Computed values

* ordered InSe₀.₇₅S₀.₂₅, P substituting for S (site 2 of 2) in a sheet, 1 out of 4: HSE12s VBM depth below vacuum 6.40 eV
* BaKSb (F4̄3m, cubic): HISS calculated maximum bandgap in the neighbourhood of the Fermi energy 1.976 eV, calculated HOMO-LUMO gap 1.976 eV
* Cu₇Au₃ (C2/m, monoclinic): PET-OMat-S (machine-learned potential) VRH shear modulus G 36.73 GPa, Young's modulus (Voigt–Reuss–Hill average) 101.3 GPa, Poisson's ratio (Hill) 0.380, longitudinal sound velocity v_l (polycrystalline) 3.886 km/s, v_t (polycrystal) 1.712 km/s, Debye temperature (elastic) 240.3 K
* TiHfSe₂Te₂ (P3̄m1, trigonal), neutral Te-site vacancy, 54-atom host supercell, chemical potentials taken from the elemental phases: optB86b-vdW (remark: doubtful: it includes the strain energy of another functional's geometry) E_f 2.81 eV
* chalcopyrite CGSe (I4̄2d, tetragonal), Na substituting for Cu, 1 out of 8: GW (G₀W₀@PBE) calculated maximum bandgap in the neighbourhood of the Fermi energy 0.748 eV, calculated HOMO-LUMO gap 0.748 eV; vs measured: undoped CuGaSe2 (chalcopyrite, I-42d): band gap = 1.73 eV (low temperature)
* SnGeSi₂O₈ (P2/m, monoclinic), neutral Ge-site vacancy, 48-atom host supercell, chemical potentials taken from the elemental phases: N12 (remark: doubtful: it includes the strain energy of another functional's geometry) E_f 11.64 eV
* La₄SrTe₅ (I4/mmm, tetragonal), neutral Te-site vacancy (next to 5 La and 1 Sr), 30-atom host supercell, chemical potentials taken from the elemental phases: PET-OMat-S (machine-learned potential) E_f 4.20 eV
* Mn2AgAl3 (P4/mmm), neutral Ag-on-Al antisite (next to 4 Ag, 4 Al and 4 Mn), 24-atom cell: PBEsol DOS within ~0.4 eV of E_F 0.502 states/eV per atom, spin polarization near the Fermi level -32.95 %, total spin magnetic moment of the cell 16.76 μB, maximum local spin moment 2.240 μB
* Zr3Nb2Sn3 (P63/mcm), neutral Sn interstitial, 32-atom cell: HSE06 DOS within ~0.4 eV of E_F 0.428 states/eV per atom
* Cr2Co3Ir3 (Fmmm): r²SCAN+rVV10 (remark: doubtful: the cell and its end members may not have kept one structure) formation energy referenced to the Pm3̄m phases of CrIr₃ and CrCo₃ -100.7 meV per atom
* Al₂AgLiSe₄ (I4̄, tetragonal), Sn substituting for Al (site 2 of 2), 1 out of 8: DD-PBE0 calculated maximum bandgap in the neighbourhood of the Fermi energy 1.325 eV, calculated HOMO-LUMO gap 0.663 eV, total spin magnetic moment of the cell 1 μB, maximum local spin moment 0.168 μB
* L10 CuAu (P4/mmm, tetragonal): LDA DOS within ~0.4 eV of E_F 0.288 states/eV per atom
* K2Pb2Ge2O7 (P-3), (10-10) surface, 10.0 Å film: HISS electron affinity (EA) 1.86 eV
* AgSrTeF(100) surface (P4/nmm, tetragonal), film 6.4 angstroms in thickness: PBEsol electron affinity (EA) 2.69 eV
* Zn₂SrGe₂(100) surface (P4/nmm, tetragonal), film 6.5 angstroms in thickness: HSE12s calculated bandgap energy 0.00 eV; vs measured: bulk Zn2SrGe2 (I4/mmm): band gap = 0 eV (metallic, no gap)
* Sr5Ga2Bi (Fmmm), Al substituting for Ga, 1 in 8: HSE06 substitution energy 0.51 eV
* AlTi₂C MAX phase: HSEsol DOS within ~0.4 eV of E_F 0.261 states/eV per atom
* Ni₃Fe₂Mn(101) surface (P4/mmm, tetragonal), film 7.2 angstroms in thickness: HSE06 calculated bandgap energy 0.00 eV
* ScLa₂ (R32, rhombohedral), Sr substituting for La (next to 6 La and 6 Sc), 1 out of 16: PBEsol DOS within ~0.4 eV of E_F 1.600 states/eV per atom
* Ga₂InP₃(100) surface (C2, monoclinic), film 11.8 angstroms in thickness: HSE06 mean nearest-neighbour distance 2.379 Å, film thickness (nucleus to nucleus) 10.27 Å, shortest nearest-neighbor distance 2.310 Å
* BaAg2InSe4 (I-42m): LDA (remark: doubtful: the average over energy may be far from the value at the Fermi level itself, and can even change the other way) DOS within ~0.4 eV of E_F 0.289 states/eV per atom
* HfCuAl2 (P4/mmm), neutral Cu-on-Hf antisite, 32-atom cell: r²SCAN+SOC DOS within ~0.4 eV of E_F 0.360 states/eV per atom
* SnZrS₄ (P2₁/m, monoclinic), nanosheet, thickness 1 layer: optB86b-vdW calculated direct band gap 1.502 eV
* TaNbC2 (P-1), neutral C vacancy (site 5 of 5), 32-atom cell, from the pure elements: TM (remark: doubtful: it includes the strain energy of another functional's geometry) E_f 0.43 eV
* Hg6ZnSe3Te4 (Cm), neutral Se-on-Te antisite (site 2 of 4), 42-atom cell: HISS+SOC calculated HOMO-LUMO gap 0.094 eV
* FeHfGe(001) surface (P4/nmm, tetragonal), film 12.4 angstroms in thickness: r²SCAN+rVV10 E_surf 1.36 J m-2
* Bi₅Ba₈Se (I4̄, tetragonal), neutral Bi-site vacancy (site 1 of 2), 28-atom host supercell, chemical potentials taken from the elemental phases: r2SCAN E_f 1.40 eV
* wolframite-type indium orthovanadate, Y substituting for In, 1 out of 4: PBEsol+DMFT max. long-lived d moment (PM state) 0.055 μB, maximum instantaneous local moment of a d shell 1.454 μB
* Pd₄As (P4̄2₁c, tetragonal): LDA (remark: doubtful: it includes the strain energy of another functional's geometry) ΔE_f -0.27 eV per atom
* Sn₆Ir₄Zr(001) surface (I4̄2m, tetragonal), film 4.8 angstroms in thickness: LDA (remark: doubtful: it includes the strain energy of another functional's geometry) E_surf 1.50 J m-2
* ordered Sn₀.₂Si₀.₈ (Cm, monoclinic): SCAN calculated maximum bandgap in the neighbourhood of the Fermi energy 0.245 eV, calculated HOMO-LUMO gap 0.245 eV
* IrCo (P-6m2), (11-20) surface, 6.6 Å film: HISS calculated bandgap energy 0.00 eV